First-principles data

Formula  Symmetry  System  Method  Mean atomic volume [Å^3/atom]  experimental value
CaYH5  P4/mmm  -  r²SCANh  10.2  -
Cl4 Cs1 Mo1  P4/mmm, No. 123  -  r²SCAN+U+rVV10  32.0  -
Cs3V7O16  R3m  -  r²SCAN+U  19.2  -
Ga1 O4 Ru1  P2/c, No. 13  -  DFT (r2SCAN)  10.2  -
ordered Mg0.25Zn0.75Te  I-42m, No. 121  -  DFT (r2SCAN)  29.8  -
TmOF  R-3m  -  DFT-PBEsol  12.2  -
C5 Si4 Ti1  P3m1, No. 156  -  DFT-PBE  10.6  -
Pt2 Zr3  P42/mnm, No. 136  -  DFT (r2SCAN)  19.8  -
Al1 As1 O3  R-3, No. 148  -  r²SCAN+D4  12.4  -
Gd2 Hg1 Pd4 Pt1  P4/mmm, No. 123  -  DFT (r2SCAN)  18.2  -
B1 Ga1 S3  Cc, No. 9  -  r²SCANh  17.5  -
Cu1 F6 Fe1 Tl2  Fm-3m, No. 225  -  r²SCAN+rVV10  14.2  -
TlCdSbTe3  R3m  -  r²SCAN+rVV10  34.2  -
LaPt2B2C  I4/mmm  -  DFT (r2SCAN)  13.5  -
Nd2Ru3Si3  P4/nmm  -  DFT (r2SCAN)  18.5  -
Ir1 Nb1 Si1  F-43m, No. 216  -  DFT (r2SCAN)  17.3  Ir1 Nb1 Si1 (Pnma): volume = 14.76 Å³/atom (diffraction)
RbOH·H2O  Cm, No. 8  -  r²SCAN+D3  11.3  -
O7 Pb2 Se2  P21/m, No. 11  -  r²SCANh  15.7  -
CaAu  Pm-3m  no spin  DFT (r2SCAN)  23.4  -
RbBiF6  R-3  -  DFT-PBE  19.2  volume = 16.93 Å³/atom (diffraction)
Al6 Pt7 Sm4  Im-3m, No. 229  -  DFT-PBE  18.9  -
Cd1 Cl2 O1 Pb1  P21/c, No. 14  -  DFT (r2SCAN)  22.9  -
ordered CoTe1.5S7.5  R3, No. 146  -  DFT-PBE  28.4  -
Hf2 S5 Sn1  P3m1, No. 156  -  DFT-PBE  27.8  -